Computed values

compound	space group	method	average volume per atom [Å³ per atom]	experiment
wurtzite BAs	P63mc	WC	13.7	BAs (F-43m): volume = 13.63 Å³/atom (diffraction)